Simulation summary

* Ti2HfMoC4(010) (C2/m, #12), 6.2-Å-thick slab: PBEsol surface energy γ 3.4 J/m2
* Ti3Co2Cu(110) (P4/mmm, #123), 8.3-Å-thick slab: PBEsol vacuum work function 4.0 eV
* Y6CuSe3S2(010) (C2/m, #12), 11.9-Å-thick slab: PBEsol mean density of states in a window of roughly ±0.2 eV centred on E_F 0.450 states/eV per atom
* Ga2Al4P3Sb3 (P-4m2, #115), neutral vacant Al site (Va_Al) (site 2 of 2), 24 atoms per supercell, pure elements as reference: SCAN+rVV10 (remark: doubtful: it includes the strain energy of another functional's geometry) energy of formation 3.4 eV
* Sc3SnN2 (P63/mmc, #194), neutral Sn self-interstitial (Sn_i), 36-atom simulation cell: r2SCAN+SOC mean density of states in a window of roughly ±0.4 eV centred on E_F 0.265 states/eV per atom
* Y5Ag (P4/mmm, #123): MACE-MPA-0 (machine-learned potential) elastic tensor component C44 29.53 GPa, Hill-averaged Poisson ratio 0.286, longitudinal sound speed in the polycrystalline material 3.774 km/s, polycrystalline shear wave velocity 2.067 km/s, Debye characteristic temperature from elastic data 220.9 K
* rock-salt TaC (Fm-3m, #225): r2SCAN unit-cell parameter a 13.39 Å [expt.: a = 4.446 Å (NaCl type (B1))]
* MgSc3In2 (P-3m1), (10-10) surface, 12.9 Å film: HISS calculated E_g 0.0 eV
* PdIn2 (Fddd, #70): vdW-DF3-opt2 calculated E_g 0.0 eV
* Y4C5 (Pbam), La substituting for Y (5-fold site), 1 in 16: r2SCAN unit-cell parameter a 6.628 Å, b 12.01 Å, lattice parameter c 3.686 Å, per-atom volume change ΔV/V_0 1.284 %
* Cd5S4Te(100) (I-4m2, #119), 8.5-Å-thick slab: HSE06 EA 3.9 eV
* SnSi3C2Ge2 (Fmm2, #42), neutral vacant Si site (Va_Si) (site 1 of 2), 32-atom simulation cell: r2SCAN (remark: doubtful: the cells may differ in a second way, such as a distortion that only some of them made, so their differences needn't come from the stated change) mean density of states in a window of roughly ±0.4 eV centred on E_F 0.210 states/eV per atom
* CoGa5 (I4/mcm, #140), neutral interstitial B (B_i), 24-atom simulation cell: PBEsol mean density of states in a window of roughly ±0.4 eV centred on E_F 0.277 states/eV per atom
* Rb2NaTlF6 (Fm-3m, #225), Pb at the Tl position (Pb_Tl), substituted fraction x = 1/4: TM total spin magnetic moment of the cell 1 μB, maximum site-projected spin moment 0.338 μB
* RuCoNi (Pmm2, #25): PBEsol V/N 11 Å³ per atom
* scheelite-type YVO4 (I41/a): PBEsol V/N 12 Å³ per atom [expt.: YVO4 (I41/amd): volume = 13.28 Å³/atom (diffraction)]
* MgSc2Zn (P4/mmm, #123): r2SCAN unit-cell parameter a 3.393 Å, lattice parameter c 7.269 Å, mass density 3.563 g/cm3, average distance from each atom to its closest neighbor 2.949 Å, min. internuclear distance 2.884 Å
* BaPdGe3(100) (I4mm, #107), 6.8-Å-thick slab: HSE12s calculated E_g 0.0 eV
* RhNiCuGa, (110) thin film, ~8 Å thick, outermost Cu replaced by Ag: HSE06 (remark: doubtful) mean density of states in a window of roughly ±0.2 eV centred on E_F 0.294 states/eV per atom
* GeSi3 (Pmm2, #25), neutral vacant Si site (Va_Si) (next to 2 Ge and 2 Si), 32-atom simulation cell: PBEsol (remark: doubtful) total spin magnetic moment of the cell 0.480 μB, maximum site-projected spin moment 0.070 μB
* Ca2MnI6, neutral vacant I site (Va_I) in a sheet, 36-atom simulation cell: HSE06 EA 2.7 eV
* CsRbH2Cl4 (I422): PBEsol Voigt–Reuss–Hill shear modulus 5.89 GPa, isotropic Young's modulus in the Voigt–Reuss–Hill (VRH) scheme 15.40 GPa, elastic tensor component C11 20.76 GPa, elastic tensor component C12 12.60 GPa, elastic tensor component C13 8.62 GPa
* Ag3SeF2(010) (Immm, #71), 7.7-Å-thick slab: SevenNet-0 (machine-learned potential) surface energy γ 0.3 J/m2
* Pt6AgSn (P4/mmm, #123), neutral Pt on the Sn site (Pt_Sn), 32-atom simulation cell: HSE03 mean density of states in a window of roughly ±0.4 eV centred on E_F 0.743 states/eV per atom
* Ti2RhN (R-3m), (11-20) surface, 8.7 Å film: BEEF-vdW vacuum work function 3.8 eV
* Sc5Ga2Sn (Fmmm, #69), neutral vacant Sn site (Va_Sn), 32-atom simulation cell: HSE06 mean density of states in a window of roughly ±0.4 eV centred on E_F 0.688 states/eV per atom
* BaPdGe (P213, #198): PET-OMat-S (machine-learned potential) (remark: without LO-TO splitting) maximum zone-center phonon frequency (no LO-TO splitting) 216 cm⁻¹
* TaCr2 (Fd-3m), Mn substituting for Cr, 1 in 16: HISS+SOC mean density of states in a window of roughly ±0.4 eV centred on E_F 0.541 states/eV per atom
* In2ZrF6 (C2/m, #12): HSE06 heat of formation -3.0 eV/atom
* YPd2Sn(110) (Fm-3m, #225), 9.5-Å-thick slab: HISS vacuum work function 3.4 eV
* Mg2InN (R-3m, #166), neutral Mg on the In site (Mg_In), 28-atom simulation cell: HSE06 mean density of states in a window of roughly ±0.4 eV centred on E_F 0.204 states/eV per atom
* LiLa2FeO6 (R-3, #148), Bi at the Fe position (Bi_Fe), substituted fraction x = 1/4: r2SCAN+rVV10 (remark: not the ground state) total spin magnetic moment of the cell 9 μB, maximum site-projected spin moment 2.462 μB